First-principles data

Compound	Symmetry	Case	Method	Result	experiment
K3AlH6 (potassium aluminum hydride)	P21/c, monoclinic	-	the RPA on a reaction (on r2SCAN's orbitals)	energy to give off H2 by the RPA 0.84 eV per molecule	-
wurtz-stannite Ag2CdSiS4	-	-	r2SCAN+rVV10	magnetic moment 0.00 μB/atom	-
CaBi2O5 (calcium bismuth oxide)	Pbca, orthorhombic	-	r²SCAN	bulk modulus 81 GPa	-
Zr4MnCu intermetallic	I422, tetragonal	spin-restricted	r²SCAN	formation energy 0.05 eV/atom	-
NiAl3	Pnma	(001) surface, no spin	r²SCAN	surface energy 1.43 J/m2	-
chalcopyrite CuGaSe2	I-42d	-	HSE06	computed band gap 1.41 eV	band gap 1.7 eV (experimental value quoted from Samanta)
LiZrVO4 (lithium zirconium vanadium oxide)	Imma, orthorhombic	-	r2SCAN+U+rVV10	volume 11.6 Å³/atom	-
Cr5GeB2	I4/mcm, tetragonal	-	PBEsol	computed band gap 0.00 eV	-